Calculated properties

When a neutral O vacancy (next to 1 Ta and 1 Ti) in Sr2TiTaO6 (P4/mmm) (30-atom cell) is calculated with PBE, the density of states within about 0.4 eV of the Fermi level is 0.286 states/eV per atom. When an InScZnO4(11-20) slab (R3m) (3.4 Å thick film) is calculated with PBEsol, the electron affinity is 3.65 eV. We ran PET-OMat-S (machine-learned potential) on Sr on the Ba site in BaSb2O6 (P-31m) (1 in every 6 substituted) and found that its substitution energy is 0.08 eV. When zincblende BP is calculated with PBE+D3(BJ), the calculated smallest direct gap is 3.418 eV. When BP (F-43m) is measured, the smallest direct gap is 4.25 eV (film, photo- and electroreflectance). We ran SevenNet-l3i5 (machine-learned potential) on a LiMgPtSn(110) slab (F-43m) (6.8 Å thick film) and found that its surface energy is 0.62 J/m2. When an Y2CoAgBi2(11-20) slab (R3m) (4.6 Å thick film) is calculated with PBEsol, the electron affinity is 3.49 eV. We ran PBEsol on neutral Pd on the Ru site in Pd3Ru (P63/mmc) (supercell size: 24 atoms, chemical potential limit: Ru-rich) and found that its formation energy is -1.27 eV. We ran PBE+rVV10L on rocksalt HfC (Fm-3m) and found that its density of states within about 0.4 eV of the Fermi level is 0.145 states/eV per atom. When β-Ga2Se3 is calculated with BLYP (remark: doubtful: it includes the strain energy of another functional's geometry), the formation energy is -0.59 eV/atom. Experimentally, Ga2Se3 (phase not stated) has a formation enthalpy of -406 kJ/mol, or -0.8416 eV/atom. When vacancy-ordered double perovskite Cs2SnI6 is calculated with PBEsol, the lattice constant a is 11.56 Å, the density is 4.932 g/cm³, the mean distance to the nearest neighbour is 3.142 Å and the shortest distance between two atoms is 2.873 Å. Experimentally, it has a = 11.653 Å (powder, diffraction). We ran AM05 on a NiAs-type MgTe(10-10) slab (14.7 Å thick film) and found that its surface energy is 0.51 J/m2. When B substituting for Si in orthorhombic MgSiN2 (Pna21) (25% B) is calculated with rSCAN, the net spin moment of the cell is 1 μB and the largest spin moment on one atom is 0.210 μB. When the (0001) surface of LuAl3 (P63/mmc) (6.9 Å film) is calculated with PBEsol (remark: doubtful), the density of states within about 0.2 eV of the Fermi level is 0.556 states/eV per atom. When Ag3W (Fm-3m) is calculated with revPBE, the volume is 17.4 Å³/atom. We ran PBEsol on Cd on the Al site (6-fold site) in InGaAl2O6 (Cm) (1 in every 6 substituted) and found that its lattice constant a is 12.65 Å, its lattice constant b is 3.132 Å, its lattice constant c is 5.864 Å, its mean distance from the doped site to its 6 nearest neighbours is 2.270 Å and its change in volume per atom is 4.702 %. We ran r2SCAN on Cs2Mg2Br3I3 (P-6m2) (remark: doubtful: it includes the strain energy of another functional's geometry) and found that its formation energy is -1.81 eV/atom. When a NaTaO3(100) slab (Cmcm) (10.8 Å thick film) is calculated with PBE, the calculated smallest direct gap is 3.480 eV. Measurements on bulk NaTaO3 (perovskite, Pnma) find a band gap of 4.0 eV (powder, solid-state synthesis at 850 °C). We ran PBE+D3(BJ) on a 2D sheet of TaWS4 (Cm) (2-layer stack) and found that its mean distance to the nearest neighbour is 2.424 Å, its height between the outermost atoms is 9.100 Å and its mean spacing of the layers is 5.943 Å. When a neutral O vacancy in MgZn3O4 (I-42m) (under +2.4% of biaxial strain in the (001) plane, 32-atom cell, from the pure elements) is calculated with LDA (remark: doubtful: it includes the strain energy of another functional's geometry), the formation energy is 5.44 eV. When a neutral Se vacancy (5-fold site) in La4Se3O4 (Amm2) (33-atom cell, from the pure elements) is calculated with PBEsol (remark: doubtful), the formation energy is 0.87 eV. When Mg2CdZnO4 (Amm2) is calculated with HSE06@PBE, the calculated band gap is 2.96 eV. When Cd2HgSe3 (P3m1) is calculated with PBEsol (remark: doubtful: the k-mesh, or the interpolation on it, may be too coarse), the transverse speed of sound in a polycrystal is 1.455 km/s and the elastic Debye temperature is 160.3 K. We ran optB86b-vdW on a neutral Sb-on-Te antisite (site 1 of 4) in SnGeSb4Te8 (P-1) (28-atom cell, from the pure elements) (remark: doubtful: it includes the strain energy of another functional's geometry) and found that its formation energy is -0.20 eV. When Pd on the Au site in fluorite-type AuIn2 (1 in every 8 substituted) is calculated with r2SCAN (remark: doubtful), the density of states within about 0.4 eV of the Fermi level is 0.301 states/eV per atom.